Computed values

With PBE, we obtain for Sr2Rb5As3 [I4/mmm, tetragonal] a volume of 40.3 Å³/atom.
With PBE, we obtain for tetratantalum hafnium pentacarbide [Immm, orthorhombic] (+0.5% uniaxial strain parallel to [001]) a volume of 11.5 Å³/atom.
Calculations on NiCoGeSi [Pmc2_1, orthorhombic] (+1.5% uniaxial strain parallel to [100]) with PBEsol yield a volume of 12.3 Å³/atom.
When unstrained Sr2CuTeO6 (I4/m) is measured, the volume is 12.49 Å³/atom (diffraction). Calculations on strontium copper tellurate [I4/m, tetragonal] (under biaxial strain of +1.6% in the (001) plane) with PBEsol yield a volume of 12.6 Å³/atom.
Experimentally, unstrained RbBr (Fm-3m) has a volume of 40.65 Å³/atom (diffraction). Calculations on rock-salt rubidium bromide [Fm-3m, cubic] (under biaxial strain of +1.5% in the (110) plane) with MACE-MPA-0+D3(BJ) (machine-learned potential) yield a volume of 41.1 Å³/atom.
Experiment gives unstrained HgSe (F-43m) a volume of 28.07 Å³/atom (diffraction). Calculations on zinc-blende HgSe [F-43m] (-1.2% biaxial strain in the (111) plane) with Stillinger-Weber (force field) yield a volume of 27.8 Å³/atom.
Experimentally, unstrained Ta2C (P-3m1) has a volume of 13.77 Å³/atom (293 K, diffraction). Calculations on alpha-tantalum hemicarbide (under biaxial strain of +1% in the (0001) plane) with PBEsol yield a volume of 13.8 Å³/atom.
With SevenNet-l3i5 (machine-learned potential), we obtain for Al3GaO6 [Cm, monoclinic] (+0.8% uniaxial strain parallel to [001]) a volume of 10.1 Å³/atom.
With PBEsol, we obtain for Ti2GeSi3 [Amm2, orthorhombic] a volume of 14.4 Å³/atom.
Calculations on Ti7HfSi8 [Fmmm, orthorhombic] (under biaxial strain of +1% in the (100) plane) with r²SCAN yield a volume of 15.0 Å³/atom.
Calculations on IrCoSr3O6 [R-3c, rhombohedral] (under biaxial strain of +4.5% in the (0001) plane) with CHGNet 0.3.0 (machine-learned potential) yield a volume of 14.6 Å³/atom.
With LDA, we obtain for K2Cs [P6_3/mmc, hexagonal] a volume of 73.8 Å³/atom.